Calculated properties

When MnSn2O6 (P42/mnm) is calculated with hybrid DFT (HSE06), the E_f is -1.63 eV per atom.

When LaCoSi2 (Cmcm) is calculated with DFT (r2SCAN), the E_f is -0.67 eV per atom.

Experimentally, ScAg (Pm-3m) has a formation enthalpy of -52.5 kJ/mol. We ran DFT (r2SCAN) on B2 ScAg and found that its E_f is -0.27 eV per atom.

When LuCuS2 (P3m1) is calculated with DFT (r2SCAN), the E_f is -1.56 eV per atom.

We ran DFT (r2SCAN) on Sc3NbP2 (Pmc21) and found that its E_f is -1.10 eV per atom.

When InAsSe (Pnma) is calculated with optB86b-vdW, the E_f is -0.29 eV per atom.

We ran DFT (r2SCAN) on CrTa2O6 (P42/mnm) and found that its E_f is -2.85 eV per atom.

When NiBe4Al (F-43m) is calculated with DFT (r2SCAN), the E_f is -0.31 eV per atom.

When CrTiTaO6 (P-421m) is calculated with r²SCAN+U, the E_f is -3.02 eV per atom.

We ran DFT (r2SCAN) on Ho3Cu2Ga4 (P3m1) and found that its E_f is -0.62 eV per atom.

When NdAgHg (P-6m2) is calculated with r²SCAN+rVV10, the E_f is -0.46 eV per atom.

Experiment gives BaWO4 (I41/a) a formation enthalpy of -407.7 kcal/mol (298 K). When scheelite-type BaWO4 (I41/a) is calculated with r²SCAN0, the E_f is -2.83 eV per atom.

When Ag2AsSe3 (Imm2) is calculated with r²SCAN+rVV10, the E_f is -0.08 eV per atom.

We ran DFT (r2SCAN) on molybdenum borocarbide (Mo2BC) (Cmcm) and found that its E_f is -0.28 eV per atom.

When Sr2ScNbO6 (P21/c) is calculated with r²SCAN+rVV10, the E_f is -3.49 eV per atom.

When Bi6WO12 (R-3) is calculated with DFT (r2SCAN), the E_f is -1.54 eV per atom.

When Zr5Al (Cmmm) is calculated with DFT (r2SCAN), the E_f is -0.17 eV per atom.

We ran HSE06+D3 on SmI3·9H2O (Pmmn) and found that its E_f is -1.19 eV per atom.

We ran r²SCAN+U on LaCrTeO6 (P-31c) and found that its E_f is -2.40 eV per atom.

When AgGa3As2Se2 (C2) is calculated with DFT (r2SCAN), the E_f is -0.43 eV per atom.

We ran DFT (r2SCAN) on xenotime-type scandium arsenate and found that its E_f is -2.47 eV per atom.

We ran DFT (r2SCAN) on Dy9B5S21 (R3) and found that its E_f is -1.71 eV per atom.

When Ca2IrO4 (P-62m) is calculated with DFT (r2SCAN), the E_f is -2.24 eV per atom.

We ran DFT (r2SCAN) on Y4ThN5 (C2/m) and found that its E_f is -1.92 eV per atom.

When 1T-TiSe2 (P-3m1) is calculated with r²SCAN+rVV10, the E_f is -1.30 eV per atom.

We ran hybrid DFT (HSE06) on Na2PdC2 (P-3m1) and found that its E_f is -0.02 eV per atom.

When La5Si3O (I4/mcm) is calculated with DFT (r2SCAN), the E_f is -1.26 eV per atom.

We ran DFT (r2SCAN) on V8N (P42/mnm) and found that its E_f is -0.39 eV per atom.

We ran DFT (r2SCAN) on Y5Pd2 (C2/c) and found that its E_f is -0.54 eV per atom.

We ran r²SCAN+rVV10 on Pr2Tb3Ga4 (Pnma) and found that its E_f is -0.68 eV per atom.

We ran DFT (r2SCAN) on Sr4SnN4 (C2/c) and found that its E_f is -0.63 eV per atom.

When TaV3O6 (R3) is calculated with r²SCAN+U, the E_f is -2.65 eV per atom.